Crystal & Symmetry & System & observed & Method & Remark & Result \\
\hline
AlAg₂BS₄ & I4̄, tetragonal & - & - & r2SCAN meta-GGA & - & unit-cell edge length a 5.589 Å; unit-cell edge length c 9.549 Å \\
Nb₂Te₃ & P2₁/m, monoclinic & - & - & r2SCAN meta-GGA & - & unit-cell edge length a 7.177 Å; unit-cell edge length b 3.684 Å; unit-cell edge length c 9.934 Å \\
Li2NbOsO6 & R-3 & V substituting for Os, 1 in 4 & - & r2SCAN meta-GGA & not the ground state & unit-cell edge length a 5.109 Å; unit-cell edge length c 13.52 Å; average nearest-neighbor distance at the 6-coordinate dopant site 1.885 Å; ΔV_atom/V_atom -1.284 % \\
Lu4Zr3O12 & P-1 & Sc substituting for Zr (site 2 of 2), 1 in 6 & - & r2SCAN meta-GGA & - & unit-cell edge length a 6.269 Å; unit-cell edge length b 6.276 Å; unit-cell edge length c 6.404 Å; average nearest-neighbor distance at the 6-coordinate dopant site 2.143 Å; ΔV_atom/V_atom -0.549 % \\
MnFe3Si8 & P4/mmm & - & - & DFT (PBEsol) & - & unit-cell edge length a 2.688 Å; unit-cell edge length c 20.44 Å \\
calcium zirconium oxide & R3̄, rhombohedral & F atom occupying an O lattice site, 1 in 18 & - & r2SCAN meta-GGA & - & unit-cell edge length a 5.590 Å; unit-cell edge length c 15.25 Å; average nearest-neighbor distance at the 4-coordinate dopant site 2.383 Å; ΔV_atom/V_atom 0.722 % \\
PtAg3 & Pm-3m & Ir substituting for Pt, 1 in 8 & - & r2SCAN meta-GGA & - & unit-cell edge length a 4.049 Å; average nearest-neighbor distance at the 12-coordinate dopant site 2.852 Å; ΔV_atom/V_atom -0.190 % \\
Bi₂TiZr₆ & P6̄2m, hexagonal & Hf atom occupying a Zr lattice site (14-fold site), 8.33% Hf & - & r2SCAN meta-GGA & - & unit-cell edge length a 7.825 Å; unit-cell edge length c 3.933 Å; average nearest-neighbor distance at the 2-coordinate dopant site 2.719 Å; ΔV_atom/V_atom -0.242 % \\
Ni2HfGe2 & P4/nmm & - & - & r2SCAN meta-GGA & - & unit-cell edge length a 3.765 Å; unit-cell edge length c 10.19 Å \\
ordered Hf₀.₅Ti₀.₅Se₁.₅Te₀.₅ & P2₁/m, monoclinic & vanadium atom occupying a Ti lattice site, 1 in 4 & - & r²SCAN+D3(BJ) & - & unit-cell edge length a 6.417 Å; unit-cell edge length b 3.696 Å; unit-cell edge length c 12.46 Å; average nearest-neighbor distance at the 6-coordinate dopant site 2.576 Å; ΔV_atom/V_atom -1.219 % \\
Zn₅AuY₂ & P2₁/m, monoclinic & - & - & r2SCAN meta-GGA & - & unit-cell edge length a 4.197 Å; unit-cell edge length b 8.931 Å; unit-cell edge length c 8.285 Å \\
ordered Zr₀.₅Ti₀.₅Te₂ & P2/m, monoclinic & - & c = 6.55 Å (X-ray diffraction, on the paper's own axes) & r²SCAN+D3(BJ) & - & unit-cell edge length a 6.613 Å; unit-cell edge length b 3.886 Å; unit-cell edge length c 6.736 Å \\
WMoVSe6 & - & sheet & - & r2SCAN meta-GGA & - & unit-cell edge length a 3.319 Å; unit-cell edge length b 17.32 Å; vertical distance between the top and bottom atoms 3.383 Å \\
BiSr₄P₂ & I4̄2d, tetragonal & La atom occupying a Sr lattice site, 1 in 16 & - & DFT (PBEsol) & - & unit-cell edge length a 9.479 Å; unit-cell edge length c 9.385 Å; average nearest-neighbor distance at the 8-coordinate dopant site 3.288 Å; ΔV_atom/V_atom -0.161 % \\
Zn₅Ir₆Ge & Cmmm, orthorhombic & - & - & r2SCAN meta-GGA & - & unit-cell edge length a 4.250 Å; unit-cell edge length b 12.75 Å; unit-cell edge length c 6.009 Å; density 15.84 g/cm³; mean nearest-neighbour distance 2.573 Å; minimum nearest-neighbour distance 2.558 Å \\
TaCoSr₂O₆ & Fm3̄m, cubic & - & - & r2SCAN meta-GGA & - & unit-cell edge length a 7.765 Å \\
In2GaAlP4 & P-4m2 & Sn substituting for In, 12.5% Sn & - & r2SCAN meta-GGA & - & unit-cell edge length a 4.014 Å; unit-cell edge length c 11.44 Å; average nearest-neighbor distance at the 4-coordinate dopant site 2.582 Å; ΔV_atom/V_atom 0.633 % \\
Rh₂FeS₄ & I4₁/amd, tetragonal & In atom occupying a Fe lattice site, 1 in 4 & - & DFT (PBEsol) & doubtful & unit-cell edge length a 6.893 Å; unit-cell edge length c 9.784 Å; average nearest-neighbor distance at the 4-coordinate dopant site 2.461 Å; ΔV_atom/V_atom 8.217 % \\
Ga₄InAu₃Ba₂ & P4̄m2, tetragonal & - & - & r2SCAN meta-GGA & - & unit-cell edge length a 4.626 Å; unit-cell edge length c 10.91 Å \\
In2PAs & Pmc21 & - & - & HSE06 hybrid DFT & - & unit-cell edge length a 4.237 Å; unit-cell edge length b 7.337 Å; unit-cell edge length c 6.948 Å; density 5.159 g/cm³; mean nearest-neighbour distance 2.576 Å; minimum nearest-neighbour distance 2.556 Å \\
AuRbSe & Cmcm, orthorhombic & Hg atom occupying an Au lattice site, 1 in 8 & - & HSE06 hybrid DFT & - & unit-cell edge length a 6.897 Å; unit-cell edge length b 8.491 Å; unit-cell edge length c 7.189 Å; average nearest-neighbor distance at the 2-coordinate dopant site 2.799 Å; ΔV_atom/V_atom 1.563 % \\
GaRh₆Mn & Pmmm, orthorhombic & In atom occupying a Ga lattice site, 1 in 4 & - & DFT (PBEsol) & - & unit-cell edge length a 3.771 Å; unit-cell edge length b 5.348 Å; unit-cell edge length c 5.352 Å; average nearest-neighbor distance at the 12-coordinate dopant site 2.732 Å; ΔV_atom/V_atom 1.251 % \\
ordered In₀.₅Ga₀.₅As & R3̄m, rhombohedral & - & - & r2SCAN meta-GGA & - & unit-cell edge length a 3.885 Å; unit-cell edge length c 19.19 Å; density 6.642 g/cm³; mean nearest-neighbour distance 2.717 Å; minimum nearest-neighbour distance 2.677 Å \\
In3Se4 & R-3m & - & a = 3.964, c = 39.59 Å (layered rhombohedral) & r²SCAN+rVV10 & - & unit-cell edge length a 4.003 Å; unit-cell edge length c 38.10 Å \\
copper fluorosilicate & P1̄, triclinic & - & - & HSE06 hybrid DFT & - & unit-cell edge length a 4.880 Å; unit-cell edge length b 5.056 Å; unit-cell edge length c 5.067 Å \\
NbTiPb₂O₆ & P4/mmm, tetragonal & Bi atom occupying a Pb lattice site, 1 in 8 & - & r2SCAN meta-GGA & - & unit-cell edge length a 4.019 Å; unit-cell edge length c 7.999 Å; average nearest-neighbor distance at the 12-coordinate dopant site 2.822 Å; ΔV_atom/V_atom 0.874 % \\
BaNiO3 & P63mc & P substituting for Ni, 16.7% P & - & DFT (PBEsol) & - & unit-cell edge length a 5.582 Å; unit-cell edge length c 4.780 Å; average nearest-neighbor distance at the 6-coordinate dopant site 1.719 Å; ΔV_atom/V_atom -0.419 % \\
La2RhCo3As4 & C222 & Mn substituting for Co (5-fold site), 1 in 9 & - & DFT (PBEsol) & - & unit-cell edge length a 5.919 Å; unit-cell edge length b 5.931 Å; unit-cell edge length c 9.490 Å; average nearest-neighbor distance at the 5-coordinate dopant site 2.383 Å; ΔV_atom/V_atom 0.669 % \\
Sn₆Zr₂S₁₁BrTe₄ & Cm, monoclinic & - & - & r2SCAN meta-GGA & - & unit-cell edge length a 13.35 Å; unit-cell edge length b 8.007 Å; unit-cell edge length c 13.25 Å \\
L12 Cu₃Au & Pm3̄m, cubic & Mg atom occupying a Cu lattice site, 4.17% Mg & - & r2SCAN meta-GGA & - & unit-cell edge length a 3.752 Å; average nearest-neighbor distance at the 12-coordinate dopant site 2.697 Å; ΔV_atom/V_atom 1.475 % \\
Al₆CoSi₂ & P6̄2m, hexagonal & Ge atom occupying a Si lattice site, 25% Ge & - & r2SCAN meta-GGA & - & unit-cell edge length a 6.565 Å; unit-cell edge length c 3.681 Å; average nearest-neighbor distance at the 9-coordinate dopant site 2.719 Å; ΔV_atom/V_atom 0.956 % \\
Pd₃Ti₃Ge₂Si & - & thin film exposing the (101̄0) face, about 11 Å thick (on the ordered crystal's own axes) & - & DFT (PBEsol) & - & unit-cell edge length a 3.644 Å; unit-cell edge length b 6.525 Å; mean nearest-neighbour distance 2.515 Å; vertical distance between the top and bottom atoms 9.847 Å \\